{"compound": "InAlN2", "space_group": "I-42d", "system": "+1.2% biaxial strain in the (001) plane", "method": "GGA-PBEsol", "remark": "without LO-TO splitting", "top optical phonon [cm⁻¹]": 686}
{"compound": "W₃V", "space_group": "Cmmm, No. 65", "method": "r2SCAN meta-GGA", "lowest optical phonon at the zone centre (negative if imaginary) [cm⁻¹]": 99.33}
{"compound": "Cu₃BiS₃", "space_group": "R3̄, No. 148", "system": "+0.8% equibiaxial strain in (0001)", "measured": "unstrained Cu3BiS3 (P212121): volume = 19.26 Å³/atom (diffraction)", "method": "GGA-PBE", "volume [Å³ per atom]": 19}
{"compound": "TaSc₃O₇", "space_group": "C222₁, No. 20", "system": "+1.6% equibiaxial strain in (010)", "method": "GGA-PBEsol", "volume [Å³ per atom]": 12}